DFT results

ZrWMo4N6 (P3m1) was studied in PET-OMat-S (machine-learned potential), where its volume equals 10 Å³/atom.

Within GGA-PBE, orthorhombic C1 O4 Si1 (F222, #22) is found to have a calculated energy band gap of 6.2 eV.

As measured, YNbO4 (C2/c) has a band gap of 4.4 eV (transmittance). monoclinic YNbO4 (yttrium niobate) (P2_1, #4) was studied in PBE0@PBE, where its calculated direct band gap equals 5.571 eV.

Within r2SCAN+D3(BJ), rhombohedral Cl6 Si1 Zn1 (R-3, #148) (remark: doubtful) is found to have a directionally averaged hole effective mass (harmonic mean) of 2.178 m_0.

orthorhombic Nb1 Se8 W3 (Pmm2, #25) was studied in optB88-vdW, where its DOS within ~0.4 eV of EF equals 0.318 states/eV per atom.

Within GGA-PBE, NaPd4Sb2 (R-3m) is found to have a volume of 20 Å³/atom.

rhombohedral Cu1 Ni1 Se1 Te1 (R3m, #160) was studied in PET-OMat-S (machine-learned potential), where its bulk modulus B equals 85 GPa.

Within PET-OMat-S (machine-learned potential), tetragonal As2 Co1 Na2 Ni1 (P-4m2, #115) (-1.5% equibiaxial strain in (110)) is found to have an elastic strain energy of 1.852 meV atom⁻¹ and a mean in-plane stress (negative in compression) of -1.105 GPa.